Simulation summary

| compound | symmetry | system | theory | remark | result | expt. |
|---|---|---|---|---|---|---|
| CdScCsF6 | P312, trigonal | - | DD-r2SCANH | - | calculated lowest direct bandgap 11.11 eV | - |
| MgTiO3 | Cmcm | - | WC | - | calculated lowest direct bandgap 2.199 eV | MgTiO3 (geikielite, R-3): band gap 3.7 eV |
| Sc2BAlN4 | P3m1, trigonal | - | DFT (LDA) | - | calculated lowest direct bandgap 2.836 eV | - |
| thallium bismuth sulfide | R-3m, rhombohedral | at 0.5 GPa | hybrid DFT (HSE06) | - | calculated lowest direct bandgap 0.871 eV | TlBiS2 (R-3m) at ambient pressure: band gap 0.4 eV |
| SrW2O6 | C2/m | - | hybrid DFT (HSE06) | - | calculated lowest direct bandgap 2.627 eV | - |
| CaAs2O6 | P-31m | - | hybrid DFT (HSE06) | - | calculated lowest direct bandgap 5.960 eV | - |
| Cd2HgSe3 | Cc | +0.75% biaxial strain in the (001) plane | HSEsol | - | calculated lowest direct bandgap 0.814 eV; energy relative to the unstrained structure 0.939 meV atom⁻¹; average of the two in-plane principal stresses (tension taken as positive) 0.706 GPa | - |
| CsLi2TeCl | I4mm | - | r2SCAN0 | - | calculated lowest direct bandgap 4.539 eV | - |
| sphalerite zinc telluride | - | +1.5% shear strain between [110] and [001] | OFR2 | - | calculated lowest direct bandgap 1.513 eV | unstrained ZnTe (F-43m): band gap 2.39 eV (2 K) |
| arsenic trifluoride | Cmcm, orthorhombic | - | evGW0@PBEsol | - | calculated lowest direct bandgap 7.316 eV | - |
| HP3-silicon disulfide | - | -0.8% biaxial strain in the (110) plane | DFT (LDA) | - | calculated lowest direct bandgap 2.429 eV | - |
| ScGaAl2N4 | Cmmm | at 8 GPa | HSEsol | - | calculated lowest direct bandgap 3.495 eV | - |
| ordered Sc0.5In0.5N | I41/amd, tetragonal | - | hybrid DFT (HSE06) | - | calculated lowest direct bandgap 2.791 eV | - |
| TaScBa2O6 | I4/mmm, tetragonal | on the lattice of Ba2YTaO6 | hybrid DFT (HSE06) | - | calculated lowest direct bandgap 4.498 eV | unstrained TaScBa2O6 (Fm-3m): band gap 4.66 eV (powder, diffuse reflectance) |
| VSbO5 | P4/nmm, tetragonal | - | HSE06+D3 | - | calculated lowest direct bandgap 3.805 eV | - |
| CuScTe2 | P-421m, tetragonal | - | GAM | - | calculated lowest direct bandgap 0.595 eV | - |
| ordered Cd0.2Zn0.8S | R3m, rhombohedral | on the lattice of CdZn4Se5 | r2SCAN+SOC | - | calculated lowest direct bandgap 1.660 eV | Cd0.2Zn0.8S (alloy, F-43m): band gap 3.25 eV (film, 190 nm, optical absorption) |
| ZnN6 | P21/c, monoclinic | +1.5% uniaxial strain along [010] | HSE06+D3(BJ) | - | calculated lowest direct bandgap 5.372 eV | - |
| Sc3InN4 | Pm-3m | -3% uniaxial strain along [111] | hybrid DFT (HSE06) | - | calculated lowest direct bandgap 1.572 eV | - |
| ordered Mo0.25W0.75O3 | Pm, monoclinic | -0.8% biaxial strain in the (001) plane | DFT-PBEsol | doubtful: two programs disagree under PBEsol | calculated lowest direct bandgap 1.237 eV | - |
| Al2In2P3As | P-4m2, tetragonal | on the lattice of In2Ga2P3As | HSE12s | - | calculated lowest direct bandgap 1.892 eV | - |
| ScAg2NaCl6 | R-3, rhombohedral | +2% uniaxial strain along [1-100] | hybrid DFT (HSE06) | doubtful: the cell may not be fully relaxed | calculated lowest direct bandgap 4.755 eV; energy relative to the unstrained structure 0.691 meV atom⁻¹ | - |
| Al7P4Sb3 | R3m, rhombohedral | - | AM05 | - | calculated lowest direct bandgap 0.461 eV | - |
| CaZnSSe | Pmm2 | - | GW (G₀W₀@HSE06) | - | calculated lowest direct bandgap 3.507 eV | - |
| Ge7Si | Cm | +6.75% shear strain between [100] and [010] | HISS+SOC | - | calculated lowest direct bandgap 0.927 eV; energy relative to the unstrained structure 16.87 meV atom⁻¹; τ 3.624 GPa | - |
| PtPbZrS6 | P3m1, trigonal | - | hybrid DFT (HSE06) | - | calculated lowest direct bandgap 1.661 eV | - |
| FeRuZrSi | F-43m, cubic | - | hybrid DFT (HSE06) | - | calculated lowest direct bandgap 1.706 eV; directionally averaged hole effective mass (harmonic mean) 0.294 m0; Hill shear modulus 129.5 GPa; modulus of elasticity (Hill average) 326.7 GPa; c11 413.9 GPa; c12 135.4 GPa | - |
| MgHg5ZnTe7 | R3m | - | mTASK | - | calculated lowest direct bandgap 0.286 eV | - |
| N2O | Pnma | at 4 GPa | HSE06+D3 | - | calculated lowest direct bandgap 7.474 eV | - |
| SrBi2O4 | C2/m | - | RS-DDH+SOC | - | calculated lowest direct bandgap 4.151 eV | - |
| Na3TeF | Pm-3m, cubic | -0.8% biaxial strain in the (001) plane | HSE12+SOC | - | calculated lowest direct bandgap 3.549 eV; energy relative to the unstrained structure 0.571 meV atom⁻¹; average of the two in-plane principal stresses (tension taken as positive) -0.571 GPa | - |
| monoclinic zinc molybdate | - | - | vdW-DF3-opt2 | - | calculated lowest direct bandgap 2.145 eV | band gap 3.22 eV (wolframite) |